Simulation summary

compound & space group & case & experimental value & functional & cell volume per atom [Å^3/atom] \\
\hline
Na$_3$InO$_2$F$_2$ & R$\bar{3}$m, rhombohedral & - & - & r²SCAN & 12.2 \\
PtSbS & P2$_1$3, cubic & - & - & r²SCAN & 20.3 \\
SrSnN$_2$ & P6$_3$/mmc, hexagonal & - & - & r²SCAN & 14.3 \\
BaF$_4$OTi & Pbcm & - & volume 14.02 Å³/atom (diffraction) & r²SCAN & 14.0 \\
MoNCl & C2/m, monoclinic & - & - & vdW-DF-cx & 16.4 \\
AgSbP$_{14}$ & Pnma, orthorhombic & - & - & r²SCAN & 22.3 \\
PON & I2$_1$2$_1$2$_1$, orthorhombic & - & - & r2SCAN+rVV10 & 12.1 \\
BaAg$_4$Te$_3$ & P4/mmm, tetragonal & - & - & r2SCAN+rVV10 & 27.1 \\
NaAlTe$_2$ & I$\bar{4}$2d, tetragonal & - & - & r2SCAN+rVV10 & 33.0 \\
RhTh$_2$N$_2$ & I4/mmm, tetragonal & - & - & r²SCAN & 16.7 \\
Cs2SnAs2 & Ibam & - & volume 39.40 Å³/atom (diffraction) & r2SCAN+rVV10 & 39.3 \\
LuSi & Cmcm, orthorhombic & - & - & DFT-LDA & 18.8 \\
NbOBr$_2$ & C2/m, monoclinic & - & - & r2SCAN+D4 & 23.1 \\
NaGeP & R3m, rhombohedral & - & - & r2SCAN+rVV10 & 21.4 \\
LiReIr4Zn2 & No. 187 & no spin & - & r²SCAN & 13.9 \\
Na2Be3O4 & C2 & - & - & r²SCAN & 9.1 \\
Th3Si2 & P4/mbm & - & volume 25.50 Å³/atom (diffraction) & r²SCAN & 25.7 \\
B2 HfRh & - & - & volume 16.80 Å³/atom (diffraction) & r²SCAN & 17.2 \\
Cr$_2$O$_3$ & Ia$\bar{3}$, cubic & - & Cr2O3 (R-3c): volume 9.64 Å³/atom (diffraction) & HSE & 9.9 \\
In2TaBrF6 & P-3 & - & - & r2SCAN+rVV10 & 20.8 \\
LiRu$_2$B$_2$ & P4/mbm, tetragonal & - & - & GGA-PBEsol & 9.5 \\
Li$_5$AsSe$_4$Br$_2$ & Amm2, orthorhombic & - & - & HSE & 22.7 \\
CsCuF$_4$ & C2/c, monoclinic & - & - & r2SCAN+rVV10 & 16.1 \\
cubic perovskite SrZrO$_3$ & - & - & SrZrO3 (Pnma): volume 13.79 Å³/atom (diffraction) & r²SCAN & 14.2 \\